With rev-vdW-DF2, we obtain for Sn2NaRbP2 (P-3m1, trigonal) a volume of 28.4 Å3/atom. With r²SCAN, we obtain for Li5B2H2 (P-6m2, hexagonal) a volume of 11.6 Å3/atom. Calculations on PbICl (P4/nmm, tetragonal) with r²SCAN+rVV10 yield a volume of 30.4 Å3/atom. With r²SCAN+rVV10, we obtain for ZrAgCsSe3 (Cmcm, orthorhombic) a volume of 27.7 Å3/atom. Calculations on NbNiTe2 (Pmna) with r²SCAN yield a volume of 23.8 Å3/atom. Calculations on TiMgLa2O6 (Pmma, orthorhombic) with r²SCAN yield a volume of 12.2 Å3/atom. When TiMgLa2O6 (P21/c) is measured, the volume is 12.10 Å³/atom (diffraction). With r²SCAN+rVV10, we obtain for TlBiP2S6 (P21) a volume of 23.8 Å3/atom. In experiments on it, the volume is 23.81 Å³/atom (273 K, diffraction). Calculations on Ti2Mg6SiC (P3m1, trigonal) with r²SCAN yield a volume of 18.4 Å3/atom. Calculations on CaK2SiO4 (I-4, tetragonal) with r²SCAN yield a volume of 16.5 Å3/atom. Calculations on LuAuPb (P63mc) with r²SCAN yield a volume of 24.1 Å3/atom. With optB86b-vdW, we obtain for ZrCl (R-3m) a volume of 22.4 Å3/atom. When it is measured, the volume is 22.37 Å³/atom (diffraction). With r²SCAN, we obtain for ScLi3F6 (R-3, rhombohedral) (no spin) a volume of 10.5 Å3/atom. Calculations on Ba2LaVO6 (Cmc21) with GGA-PBEsol yield a volume of 17.9 Å3/atom. Calculations on Cs3TlTe2O6 (P-3, trigonal) with HSE yield a volume of 26.2 Å3/atom. Calculations on sulvanite-type TaCu3Te4 with GGA-PBE yield a volume of 27.1 Å3/atom. Calculations on Mg4BaSi2 (P42/mnm, tetragonal) with r²SCAN+rVV10 yield a volume of 23.6 Å3/atom. With optB86b-vdW, we obtain for InTeCl (C2/m, monoclinic) a volume of 32.8 Å3/atom. With r²SCAN+D4, we obtain for BiLiTe2 (P4mm, tetragonal) a volume of 30.8 Å3/atom. Calculations on MoTl2O4 (Fddd, orthorhombic) with r²SCAN yield a volume of 20.5 Å3/atom. Experiment gives MoTl2O4 (P-3m1) a volume of 19.68 Å³/atom (350 K, diffraction). Calculations on Sc6NiCl10 (P-1, triclinic) with r²SCAN+rVV10 yield a volume of 22.6 Å3/atom. Calculations on ReNaO4 (I41/amd, tetragonal) with r²SCAN yield a volume of 15.4 Å3/atom. With r²SCAN, we obtain for TiTlRbO3 (Cmcm, orthorhombic) a volume of 19.2 Å3/atom. With r²SCAN, we obtain for PdMn2H (I-4m2, tetragonal) a volume of 12.0 Å3/atom. Calculations on Li2CaSnSe4 (I-42m) with r²SCAN yield a volume of 24.8 Å3/atom.